Within GGA-PBE, ordered In0.5Ga0.5N in R-3m, No. 166 is found to have an elastic constant C33 of 381.0 GPa, an elastic constant C44 of 95.54 GPa, a Poisson's ratio (Hill average) of 0.360, a longitudinal speed of sound in a polycrystal of 5.702 km/s, a transverse speed of sound in a polycrystal of 2.664 km/s and an elastic Debye temperature of 396.9 K.

C1 Ge3 Si2 in P3m1, No. 156 was studied in GFN1-xTB (tight binding), where its elastic constant C33 equals 179.8 GPa, its elastic constant C44 equals 34.05 GPa, its Poisson's ratio (Hill average) equals 0.370, its Vickers hardness (empirical estimate) equals 3.897 GPa, its longitudinal speed of sound in a polycrystal equals 5.607 km/s and its transverse speed of sound in a polycrystal equals 2.548 km/s.

As measured, Si2 Sr1 (P4332) has a Debye temperature of 380 K (polycrystal, from elastic constants, quoted from Hashimoto et al.). Si2 Sr1 in P-3m1, No. 164 was studied in GGA-PBE, where its elastic constant C33 equals 68.39 GPa, its elastic constant C44 equals 41.96 GPa, its Poisson's ratio (Hill average) equals 0.246, its longitudinal speed of sound in a polycrystal equals 5.440 km/s, its transverse speed of sound in a polycrystal equals 3.157 km/s and its elastic Debye temperature equals 363.5 K.

wurtzite BP in P63mc was studied in LDA, where its elastic constant C33 equals 481.8 GPa and its elastic constant C44 equals 137.9 GPa.

CdI2-type MgBr2 was studied in LDA, where its elastic constant C33 equals 30.75 GPa, its elastic constant C44 equals 8.17 GPa and its Poisson's ratio (Hill average) equals 0.261.

Within LDA, As1 Ga1 In1 N1 in R3m, No. 160 is found to have an elastic constant C33 of 188.6 GPa, an elastic constant C44 of 33.44 GPa, a Poisson's ratio (Hill average) of 0.317, a Vickers hardness (empirical estimate) of 6.093 GPa, a longitudinal speed of sound in a polycrystal of 4.957 km/s and a transverse speed of sound in a polycrystal of 2.564 km/s.

ordered In0.75Ga0.25Se in P3m1, No. 156 was studied in r²SCAN+D3(BJ), where its elastic constant C33 equals 31.33 GPa, its elastic constant C44 equals 9.40 GPa and its Poisson's ratio (Hill average) equals 0.256.

Within GGA-PBEsol, Ca2 I1 Sb1 in P3m1, No. 156 is found to have an elastic constant C33 of 51.29 GPa, an elastic constant C44 of 0.51 GPa and a Poisson's ratio (Hill average) of 0.416.